Computed values

DFT-HSE06 run on La2RhNiB2N2 (space group P-4m2, #115) finished: C33 = 295.3 GPa, C44 = 75.24 GPa, Poisson's ratio (Voigt–Reuss–Hill average) = 0.291
DFT-PBEsol run on BeNi2Si (space group P4/mmm, #123), neutral antisite nickel on the silicon sublattice, 32-atom supercell finished: N(E) within ~0.4 eV of EF = 0.492 states/eV per atom
DFT-r2SCAN run on YFe4As2 (space group P42/mnm, #136), (100) facet, d_slab = 7.1 Å finished: magnetic moment = 1.64 μ_B/atom
DFT-HSE06 run on GaAl2N3 (space group I-4m2), (100) surface, 6.3 Å film finished: average nearest-neighbor distance = 1.835 Å, slab thickness d between the centres of the outermost atoms = 4.705 Å, shortest interatomic distance d_min = 1.778 Å
r2SCAN+SOC run on CaIn2SnTe4 (space group P2/m, #10), neutral tin self-interstitial, 32-atom supercell, referenced to the pure elements (remark: doubtful: it includes the strain energy of another functional's geometry) finished: formation energy = 1.22 eV
r2SCAN+SOC run on BaRhIrSn2 (space group P4/nmm, #129), (100) facet, d_slab = 4.6 Å (remark: doubtful: it includes the strain energy of another functional's geometry) finished: surface energy per unit area = 0.82 J/m2
DFT-HSE06 run on La3NOS2 (space group C2/m, #12) finished: theoretical bandgap = 2.95 eV
optB88-vdW run on A15 Ta3Sn, cadmium substituting for tin, site fraction 1/8 (remark: doubtful: it includes the strain energy of another functional's geometry) finished: energy of substitution = 1.01 eV
DFT-r2SCAN run on Ti6PtNiSi8 (space group Pm, #6), neutral titanium vacancy defect (site 3 of 6), 32-atom supercell, referenced to the pure elements (remark: doubtful: it includes the strain energy of another functional's geometry) finished: formation energy = 2.12 eV
DFT-PBEsol run on Y4Cu2ZnGa (space group R-3m, #166), neutral antisite zinc on the yttrium sublattice (next to 4 Cu, 3 Ga and 1 Zn), 32-atom supercell, referenced to the pure elements finished: formation energy = 0.92 eV
DFT-PBEsol run on Zr3Ru2Sn3 (space group P-62m, #189) finished: V/N = 19.6 A^3/atom
HSEsol run on AlAsSiS (space group P3m1, #156), 2D form, 2-layer-thick film finished: theoretical bandgap = 1.63 eV
DFT-HSE06 run on Mg3La3PdIn2 (space group P-62m, #189) finished: theoretical bandgap = 0.00 eV
DFT-HSE06 run on chalcopyrite BeGeAs2 finished: theoretical bandgap = 1.32 eV
DFT-HSE06 run on H6AlO4I (space group C2/c), Ga substituting for Al, 1 in 4 (remark: doubtful: it includes the strain energy of another functional's geometry) finished: energy of substitution = 3.20 eV
DFT-PBEsol run on Ba2SiGe3 (space group Imm2, #44) finished: average distance between Ge and its 3 nearest neighbours = 2.558 Å
DFT-r2SCAN run on ZrTi2Co3Cu6 (space group Fmmm, #69) finished: theoretical bandgap = 0.00 eV
r2SCAN+rVV10 run on TaVPt6 (space group P4/mmm, #123), neutral antisite vanadium on the tantalum sublattice, 32-atom supercell finished: N(E) within ~0.4 eV of EF = 0.589 states/eV per atom, spin polarization P close to the Fermi level = 58.14 %, largest on-site spin moment = 1.984 Bohr magnetons
AM05 run on Ba2CaLa3Ge3Sn3 (space group C2) finished: N(E) within ~0.4 eV of EF = 0.697 states/eV per atom
DFT-r2SCAN run on MoW3Sb6 (space group Cm) finished: N(E) within ~0.4 eV of EF = 0.436 states/eV per atom, enthalpy of mixing ΔH_mix from the C2/m end members Mo2Sb3 and W2Sb3 = 0.353 meV atom⁻¹
EAM (force field) run on FeCo2Pt5Ni2 (space group P4/mmm) finished: lowest zone-centre optic mode frequency (negative when imaginary) = 41.49 cm⁻¹
SevenNet-l3i5 (machine-learned potential) run on YNi2CuGa4 (space group R-3m, #166) (remark: without LO-TO splitting) finished: highest-frequency Γ mode without LO–TO splitting = 216 cm⁻¹
DFT-HSE06 run on LaC8 (space group P6/mmm), (10-11) surface, 9.5 Å film finished: theoretical bandgap = 0.00 eV
DFT-r2SCAN run on CoPtF6 (space group R-3, #148) finished: lattice parameter a = 4.987 Å, length of lattice vector c = 13.66 Å, calculated density = 6.232 g cm⁻³, average nearest-neighbor distance = 1.962 Å, shortest interatomic distance d_min = 1.957 Å [lab value: a = 5, c = 13.81 Å (diffraction), density = 6.09 g/cm³ (LiSbF6 type, powder)]
WC run on In3Al2As4Sb (space group Imm2), (010) surface, 8.5 Å film (remark: doubtful: it includes the strain energy of another functional's geometry) finished: surface energy per unit area = 0.62 J/m2
r2SCAN+SOC run on Mg2LaAg (space group F-43m, #216), neutral silver vacancy defect, 64-atom supercell, referenced to the pure elements (remark: doubtful: it includes the strain energy of another functional's geometry) finished: formation energy = 1.42 eV
HSE06+D3 run on ZrPtSe4 (space group C2/m, #12), 2D form, 2-layer-thick film finished: theoretical bandgap = 1.22 eV
DFT-PBEsol run on Fe6AlGe (space group P4/mmm, #123), zinc substituting for germanium, site fraction 1/4 finished: energy of substitution = 0.63 eV
DFT-HSE06 run on Ti3Co2Cu3 (space group P-62m, #189), gold substituting for copper, site fraction 1/9 finished: energy of substitution = -0.73 eV
DFT-PBEsol run on WNiSi, (001) slab, ca. 10 Å thick, in the ordered crystal's own setting, outermost W sites occupied by Co finished: E_vac − EF = 4.90 eV
HSE12s run on Ba2Si (space group Pnma, #62), (001) facet, d_slab = 5.0 Å (remark: doubtful: the gap is so narrow that the bands may be crossed or inverted) finished: theoretical bandgap = 0.04 eV
DFT-r2SCAN run on Ti3TaRu2 (space group P4/mmm, #123), (110) facet, d_slab = 6.5 Å finished: E_vac − EF = 4.41 eV